formula & space group & functional & remark & calculated energy band gap [eV] & measured \\
\hline
RbSiF5 & C2 & HSE & - & 7.85 & - \\
La$_{3}$N$_{8}$Ta$_{3}$ & No. 7 & r²SCAN & - & 0.12 & - \\
orthorhombic perovskite CdO$_{3}$Ti & No. 62 & r²SCAN & - & 2.61 & band gap 2.8 eV (powder, diffuse reflectance) \\
CdMg$_{2}$O$_{3}$ & No. 164 & DD-r2SCANH with spin-orbit coupling & - & 4.98 & - \\
Hf$_{2}$Lu$_{2}$O$_{7}$ & No. 40 & HSE & - & 5.29 & - \\
AsCsNi$_{2}$O$_{7}$Si & No. 148 & HSE & - & 4.61 & - \\
Nb$_{2}$O$_{5}$ & No. 87 & r²SCAN & - & 2.73 & Nb2O5 (phase not stated): band gap 3.4 eV (approximate) \\
BiSe2 & C2/m & G0W0 with spin-orbit coupling & - & 0.79 & - \\
O$_{21}$TaTcW$_{5}$ & No. 1 & r²SCAN & - & 1.71 & - \\
Ca5Al6V4O24 & I4122 & HSE & - & 4.55 & - \\
Al$_{3}$C$_{3}$Sc & No. 62 & HSE & - & 0.87 & - \\
ordered Li$_{4}$Ba$_{1.5}$Sr$_{1.5}$Si$_{2}$N$_{6}$ & No. 3 & DD-r2SCANH with spin-orbit coupling & - & 3.54 & - \\
Li$_{3}$O$_{4}$Sb & No. 13 & DD-r2SCANH with spin-orbit coupling & - & 6.81 & - \\
Ge$_{2}$Li$_{2}$Mg$_{3}$Se$_{8}$ & No. 81 & r²SCAN & - & 2.12 & - \\
Co$_{2}$GeSb$_{3}$ & No. 6 & r²SCAN & - & 0.00 & - \\
RhS$_{14}$Ti$_{3}$V$_{4}$ & No. 143 & HSE & - & 0.47 & - \\
Al$_{5}$IrZr & No. 123 & r²SCAN & - & 0.00 & - \\
TaTe2Cl6 & P-1 & G0W0 with spin-orbit coupling & - & 1.86 & - \\
KLi$_{5}$Nb$_{6}$O$_{12}$ & No. 164 & r²SCAN & - & 1.82 & - \\
chalcopyrite CuGaSe$_{2}$ & No. 122 & DD-RSH-CAM with spin-orbit coupling & - & 1.79 & band gap 1.7 eV (chalcopyrite) \\
HN$_{2}$Re & No. 160 & HSE & - & 0.69 & - \\
O$_{48}$Si$_{15}$Ti$_{8}$Zr & No. 1 & r2SCANh & - & 4.79 & - \\
BBiO$_{3}$ & No. 19 & HSEsol & - & 4.90 & - \\
GeNbSb & No. 129 & revTPSS & - & 0.00 & - \\
Ho$_{2}$O$_{7}$Sn$_{2}$ & No. 227 & HSE & 4f levels left out & 4.59 & - \\
ordered Mg$_{5.75}$Zn$_{0.25}$SbAsN$_{2}$ & No. 25 & HSE & - & 1.42 & - \\
Al$_{7}$GaLa$_{7}$O$_{24}$Pb & No. 1 & HSEsol & - & 1.78 & - \\
IrTe & No. 164 & r2SCAN+D4 & - & 0.00 & - \\
BeO$_{4}$Rh$_{2}$ & No. 62 & HSE & - & 2.83 & - \\
ZnIn2GeN4 & Pc & r²SCAN & - & 0.81 & - \\
I$_{2}$O$_{12}$Zn$_{5}$ & No. 148 & HSE & - & 3.28 & - \\
Sr6Yb2As2Te5 & R-3m & HSE & - & 1.64 & - \\